{"compound": "Bi2S6SbSc", "space_group": "P1", "system": "[001] axis strained by +2.4%, remaining dimensions unchanged", "method": "r2SCAN", "static k value": 29.3}
{"compound": "B2Ba5O6P2Sr", "space_group": "P-6m2", "method": "PBEsol", "static k value": 15.5}
{"compound": "polar orthorhombic O2Zr", "system": "shear strain of +2.4% between the [001] and [010] directions", "method": "r2SCAN", "static k value": 26.0, "experiment": "O2Zr (phase not stated): static permittivity = 25 (gate dielectric)"}
{"compound": "B2C2Mg", "space_group": "Pnnm", "system": "shear strain of +1.8% between the [010] and [001] directions", "method": "PBEsol", "static k value": 13.2}
{"compound": "Al4As5P3Sr6", "space_group": "P1", "method": "PBEsol", "remark": "doubtful", "static k value": 17.2}
{"compound": "Al3O6Y", "space_group": "R3", "system": "+2.25% uniaxial deformation along [0001]", "method": "r2SCAN", "static k value": 13.5}
{"compound": "NaLi2BrI2", "space_group": "I4/mmm", "system": "at 3 GPa", "method": "PBEsol", "static k value": 9.2}
{"compound": "ordered AlAs0.5Sb0.5", "space_group": "P-4m2", "method": "PBEsol", "remark": "doubtful", "static k value": 13.0}
{"compound": "Nb2O6Sr", "space_group": "C2/m", "method": "PBEsol", "static k value": 15.3, "experiment": "Nb2O6Sr (P21/c): static permittivity = 28 (polycrystal, 92% dense, 295 K, dielectric spectroscopy)"}
{"compound": "ClO6PtRb", "space_group": "P312", "system": "[0001] axis strained by +1%, remaining dimensions unchanged", "method": "r2SCAN", "static k value": 8.5}
{"compound": "LaBiAl2O6", "space_group": "R3", "method": "r2SCAN", "static k value": 54.8}
{"compound": "Mg4NaSb3", "space_group": "R-3m", "method": "PBEsol", "remark": "doubtful", "static k value": 18.0}
{"compound": "LiN3", "space_group": "R-3m", "method": "PBEsol", "static k value": 9.2}
{"compound": "HfO6SnSr2", "space_group": "C2/m", "method": "r2SCAN", "static k value": 21.5}
{"compound": "AlBa2O6Ta", "space_group": "Fm-3m", "method": "r2SCAN", "static k value": 24.3}
{"compound": "BrClO4Pb2Sb2", "space_group": "Amm2", "system": "-1.6% uniaxial deformation along [001]", "method": "PBEsol", "static k value": 27.0}
{"compound": "NaYSeTe", "space_group": "I212121", "system": "+0.8% biaxial strain in the (001) plane", "method": "r2SCAN", "static k value": 10.4}
{"compound": "CsKS", "space_group": "F-43m", "method": "PBEsol", "static k value": 7.2}
{"compound": "NaO6ScTi2", "space_group": "R3", "method": "r2SCAN", "static k value": 31.0}
{"compound": "SrCa4O5", "space_group": "C2/m", "system": "-0.8% biaxial strain in the (001) plane", "method": "r2SCAN", "static k value": 15.0}
{"compound": "AgCl4K3", "space_group": "Cmmm", "method": "r2SCAN", "static k value": 8.7}
{"compound": "As3Ge2Mg2P", "space_group": "C2", "method": "r2SCAN", "static k value": 11.7}
{"compound": "Li2ScGaS4", "space_group": "I-4", "method": "PBEsol", "static k value": 8.0}
{"compound": "Al2BGaP4", "space_group": "R3m", "system": "(0001) in-plane biaxial strain of -1.2%", "method": "PBEsol", "remark": "doubtful", "static k value": 11.3}